r2SCAN+SOC gives BaGa3Al in I4mm a volume of 23 Å^3/atom.

MS-B86bl gives cubic elemental selenium (Se) in No. 221 a volume of 22 Å^3/atom. As measured, Se (P21/c) has a volume of 30.13 Å³/atom (diffraction).

GGA-PBEsol gives tetragonal BeZnGe₂As₄ in No. 82 a volume of 21 Å^3/atom.

GGA-PBEsol gives tetragonal BaPtIn₃ in No. 107 a volume of 26 Å^3/atom.

PET-OMat-S (machine-learned potential) gives monoclinic In₂GaSb₃ in No. 12 (remark: doubtful) a volume of 27 Å^3/atom.

r²SCAN predicts that ZrCoGe in Pnma has a volume of 15 Å^3/atom.

HSE predicts that SnPb5SeS5 in Pm has a volume of 27 Å^3/atom.

GGA-PBEsol predicts that tetragonal Mg₂Sc₂Pd₃Pt₉ in No. 139 has a volume of 15 Å^3/atom.